{"formula": "HfZrO₄", "sg": "Cmmm, No. 65", "xc": "SevenNet-l3i5 (machine-learned potential)", "remark": "without LO-TO splitting", "ω_max(Γ) [cm⁻¹]": 759}
{"formula": "10H-SiC", "sg": "P3m1", "xc": "DFT-PBEsol", "remark": "without LO-TO splitting", "ω_max(Γ) [cm⁻¹]": 942, "measured": "SiC (3-layer polytype, F-43m): highest zone-centre phonon = 795 cm⁻¹ (Raman)"}